Computed values

Ba2CuOsO6 in #139 by r²SCAN (remark: the magnetic order is undecided) → largest local moment 0.79 μB, saturation magnetization 0.23 T, magnitude of the spin polarization at the Fermi level 70 %, energy gain of the FM state over the most stable alternative spin configuration 5 meV per magnetic atom
Sc6MnAs2 in P-62m by r²SCAN → largest local moment 3.28 μB, saturation magnetization 0.09 T, magnitude of the spin polarization at the Fermi level 41 %, energy gain of the FM state over the most stable alternative spin configuration 105 meV per magnetic atom
Lu3Co11B4 in #191 by r²SCAN (remark: the magnetic order is undecided) → largest local moment 1.96 μB, saturation magnetization 0.60 T, magnitude of the spin polarization at the Fermi level 55 %, energy gain of the FM state over the most stable alternative spin configuration 2 meV per magnetic atom
Fe5Co6Ge in #71 by r²SCAN → largest local moment 3.14 μB, saturation magnetization 2.14 T, magnitude of the spin polarization at the Fermi level 4 %, energy gain of the FM state over the most stable alternative spin configuration 161 meV per magnetic atom
cobalt aluminate spinel by HSE → largest local moment 2.50 μB, saturation magnetization 0.00 T, energy gain of the FM state over the most stable alternative spin configuration -10 meV per magnetic atom [observed: ordered moment 1.9 μB (spinel, for Co, collinear, along [001])]
Eu3SnO in Pm-3m by r²SCAN → largest local moment 6.68 μB, saturation magnetization 1.95 T, magnitude of the spin polarization at the Fermi level 97 %, energy gain of the FM state over the most stable alternative spin configuration 27 meV per magnetic atom
Fe2CoAl2B2 in #65 by r²SCAN (remark: the magnetic order is undecided) → largest local moment 1.82 μB, saturation magnetization 0.00 T, magnitude of the spin polarization at the Fermi level 0.00 %, energy gain of the FM state over the most stable alternative spin configuration -1 meV per magnetic atom
W2Mn3Si in P63/mmc by r²SCAN → largest local moment 1.90 μB, saturation magnetization 0.00 T, magnitude of the spin polarization at the Fermi level 0.00 %, energy gain of the FM state over the most stable alternative spin configuration -23 meV per magnetic atom
KCr3S5 in #12 by r²SCAN → largest local moment 2.77 μB, saturation magnetization 0.00 T, energy gain of the FM state over the most stable alternative spin configuration -17 meV per magnetic atom
Mn2Fe5Al in #123 by r²SCAN → largest local moment 3.72 μB, saturation magnetization 1.30 T, magnitude of the spin polarization at the Fermi level 61 %
cerium monosilicide in #62 by r²SCAN (remark: the magnetic order is undecided) → largest local moment 1.09 μB, saturation magnetization 0.35 T, magnitude of the spin polarization at the Fermi level 16 %, energy gain of the FM state over the most stable alternative spin configuration -2 meV per magnetic atom [observed: saturation moment per atom 0.875 μB (orthorhombic FeB-type, single crystal)]
MnPd2 in Pnma by r²SCAN → largest local moment 4.16 μB, saturation magnetization 0.00 T, magnitude of the spin polarization at the Fermi level 0.00 %, energy gain of the FM state over the most stable alternative spin configuration -87 meV per magnetic atom [observed: ordered moment 4 μB (orthorhombic, powder, for Mn, sample with 32 at% Mn, neutron diffraction)]